DFT results

r²SCAN gives chalcopyrite BeSiAs2 (I-42d) a volume of 18.9 Å³/atom.

HSE predicts that UWO6 (R-3) has a calculated band gap of 3.10 eV.

r2SCAN+rVV10 predicts that Tl3NbS4 (I-43m, #217) has a ΔEf of -0.77 eV atom⁻¹.

r²SCAN gives W4MoC5 (C2, #5) a volume of 10.4 Å³/atom.

r2SCAN gives MoS2:Nb ([Nb] = 10^19.3 cm⁻³, growth temperature 700 °C, anion share 0.3) a decimal logarithm of the hole number density per cubic centimetre of 18.78, a decimal logarithm of the solubility in atoms per cubic centimetre of 20.13 and a chemical potential excess over saturation of -0.406 eV.

r²SCAN gives TiNb7B8S8 (R3m, #160) a volume of 14.5 Å³/atom.

r²SCAN gives NpHg2Cd2 (R-3m, #166) a volume of 24.4 Å³/atom.

GGA-PBEsol gives Na2MoO4 (Pnma, #62) a ΔEf of -2.06 eV atom⁻¹. In the lab, Na2MoO4 (Fd-3m) shows a formation enthalpy of -1468 kJ/mol (298.15 K, solution calorimetry).

r²SCAN gives CaDySi (Pnma, #62) a ρ of 4.76 g/cm³, an energy relative to the most stable decomposition products of 108 meV atom⁻¹ and a N(EF) of 0.50 per eV per atom.

r2SCAN+rVV10 predicts that HgSO4 (Cmcm, #63) has a volume of 13.3 Å³/atom. When HgSO4 (Pmn21) is measured, the volume is 12.65 Å³/atom (diffraction).

HSE predicts that delafossite CuAlO2 (R-3m) has a calculated band gap of 3.51 eV.

r2SCAN+rVV10 predicts that Sr2ThC6 (C2/c, #15) has a magnetic moment per atom of 0.00 μB/atom.

r²SCAN predicts that Ba3Zn6Si4TeO20 (C2/m, #12) has a magnetic moment per atom of 0.00 μB/atom.

r²SCAN gives La2SbO2 (I4/mmm) a magnetic moment per atom of 0.00 μB/atom.

r²SCAN gives Li3VO4 (Pmn21, #31) a volume of 10.5 Å³/atom. Experimentally, it has a volume of 10.65 Å³/atom (diffraction).

GGA-PBE gives Os2Be (I4/mcm) a ρ of 17.93 g/cm³, an energy relative to the most stable decomposition products of 85 meV atom⁻¹, an energy of cohesion of 6.89 eV atom⁻¹ and a N(EF) of 0.78 per eV per atom.